CuZnSc2GaO6 (R3m)
functional: r²SCAN
shear modulus G: 55 GPa
E: 150 GPa

In4AsP3 (Amm2)
functional: r2SCAN+rVV10
shear modulus G: 32 GPa
E: 84 GPa

Ni3GeBi (P-6m2)
functional: r2SCAN+rVV10
shear modulus G: 48 GPa
E: 129 GPa

Ca8Mg7Ge9O32 (P1)
functional: r²SCAN
shear modulus G: 51 GPa
E: 131 GPa

MgIn14RuO24 (magnesium indium ruthenium oxide) (C2)
functional: r²SCAN
shear modulus G: 63 GPa
E: 169 GPa

Li24BeZn7P4 (lithium beryllium zinc phosphide) (P3m1)
functional: r²SCAN
shear modulus G: 32 GPa
E: 76 GPa

CuInSe2 (Pna21)
functional: r2SCAN+rVV10
shear modulus G: 23 GPa
E: 60 GPa
experiment: CuInSe2 (I-42d): shear modulus = 21.81 GPa (polycrystal, 295 K, from pulse-echo speeds of sound); CuInSe2 (chalcopyrite, I-42d): Young's modulus = 68.8 GPa (ultrasound)

W10FeAl intermetallic (P3m1)
functional: r²SCAN
shear modulus G: 124 GPa
E: 323 GPa

La2Ru3Ge5 (lanthanum ruthenium germanide) (Ibam)
functional: r²SCAN
shear modulus G: 61 GPa
E: 159 GPa

HfFeAl (Cmcm)
functional: r²SCAN
shear modulus G: 94 GPa
E: 228 GPa

MgZr4N5 (magnesium zirconium nitride) (I4/m)
functional: r²SCAN
shear modulus G: 168 GPa
E: 410 GPa

Ta3Sn intermetallic (Pm-3n)
functional: PBEsol
shear modulus G: 35 GPa
E: 98 GPa